With HSE06, we obtain for MgPo (F-43m, cubic) a calculated least direct gap of 1.83 eV.
Calculations on LuInF6 (Fm-3m, cubic) with HSE06 yield a calculated least direct gap of 8.13 eV.
With HSE06, we obtain for NaLa2Cu3O6 (P4/mmm) a calculated least direct gap of 3.48 eV, a density of 5.80 g/cm³ and an energy above competing phases of 90 meV/atom.
With r²SCAN+rVV10, we obtain for Rh2ZrS5 (P-1, triclinic) a calculated least direct gap of 0.79 eV.
With HSE06, we obtain for 1T-SnS2 a calculated least direct gap of 2.74 eV. Experimentally, it has a smallest direct gap of 2.88 eV (optical measurement).
Calculations on Nb4O5 (P42/nmc, tetragonal) with HSE06 yield a calculated least direct gap of 0.90 eV.
With HSE06, we obtain for Bi2MnFeO6 (P1) a calculated least direct gap of 2.30 eV.
With HSE06, we obtain for Be(NO3)F (R32, rhombohedral) a calculated least direct gap of 5.85 eV.
Calculations on LiAlTe2 (Pna21, orthorhombic) with HSE06 yield a calculated least direct gap of 3.31 eV, a density of 3.99 g/cm³ and an energy above competing phases of -52 meV/atom.
With HSE06, we obtain for AgAl2SbSe2 (I-4m2, tetragonal) a calculated least direct gap of 1.08 eV.
Calculations on AgSbO3 (F-43m, cubic) with r²SCANh yield a calculated least direct gap of 1.84 eV, a density of 6.85 g/cm³ and an energy above competing phases of -65 meV/atom. Experimentally, AgSbO3 (Fd-3m) has a band gap of 2.3 eV (powder, spectroscopic ellipsometry).
With HSE06, we obtain for La3CuS5 (P63cm, hexagonal) a calculated least direct gap of 2.59 eV and a calculated band gap with spin-orbit coupling of 2.46 eV.
Calculations on rutile TeO2 with HSE06 yield a calculated least direct gap of 1.08 eV. Measurements on TeO2 (alpha-TeO2 (paratellurite), P41212) find a smallest direct gap of 3.79 eV (powder, diffuse reflectance spectroscopy).
Calculations on Fe2In3GaO9 (Cmcm) with r²SCAN+U+rVV10 yield a calculated least direct gap of 2.28 eV.
Calculations on Ag2Th2N2TeSe (P4mm) with HSE06 yield a calculated least direct gap of 1.61 eV.
With r²SCAN+rVV10, we obtain for Se (P-3m1, trigonal) a calculated least direct gap of 0.53 eV. Experimentally, Se (P3221) has a smallest direct gap of 1.95 eV (at an unstated temperature).